[HSE12s+SOC] CaLaAu2 (space group Fm-3m): calculated E_gap = 0.00 eV
[DFT (PBEsol)] Au3In2Ti (space group P4/mmm) (remark: without LO-TO splitting): highest phonon wavenumber at q = 0 (without LO–TO splitting) = 217 cm-1
[SCAN+rVV10] CoHf2P (space group Amm2): calculated E_gap = 0.00 eV
[PET-OMat-S (machine-learned potential)] AuCu4Li5 (space group Cmmm): volume per atom = 13.5 Å^3/atom
[r2SCAN meta-GGA] hafnium ditelluride (space group P6_3mc), at 4.5 GPa: mean density of states in a window of roughly ±0.2 eV centred on EF = 0.265 states/eV per atom
[DFT (PBEsol)] Ba3TiSe5 (space group I4/mcm): θD from elastic constants = 216.5 K
[PET-MAD-S 1.6 (machine-learned potential)] Ba4SeTe3 (space group Pmmm), at 3 GPa: volume per atom = 38.6 Å^3/atom
[MACE-MPA-0 (machine-learned potential)] Ni2B (space group P-62m): Voigt–Reuss–Hill shear modulus = 73.41 GPa, E_VRH = 199.3 GPa, C11 = 309.6 GPa, C12 = 203.0 GPa, C13 = 211.3 GPa, C33 = 246.2 GPa
[r2SCAN+rVV10] HfCl2Br2 (space group P2/c): enthalpy of formation = -1.99 eV per atom
[PET-MAD-S 1.6 (machine-learned potential)] Ga5AlP3Sb3 (space group P3m1): enthalpy of formation = -0.34 eV per atom
[HSE06 hybrid DFT] CuHf2Zr3 (space group P4/mmm) (remark: doubtful: it includes the strain energy of another functional's geometry): enthalpy of formation = -0.01 eV per atom
[HSE06 hybrid DFT] monoclinic Cu2S3Si, +3% biaxial strain in the (001) plane: calculated E_gap = 2.39 eV [lab value: unstrained Cu2S3Si (Cc): band gap 2.56 eV (powder)]
[HSE06 hybrid DFT] AuCu (space group P2_13): calculated E_gap = 0.00 eV
[DFT-LDA] CdMgO2 (space group R3m): volume per atom = 13.4 Å^3/atom
[HSE06 hybrid DFT] PPdY (space group P6_3/mmc) (remark: without LO-TO splitting): highest phonon wavenumber at q = 0 (without LO–TO splitting) = 307 cm-1
[RPA@r2SCAN] LaNaS2 (space group R3m): enthalpy of formation = -2.08 eV per atom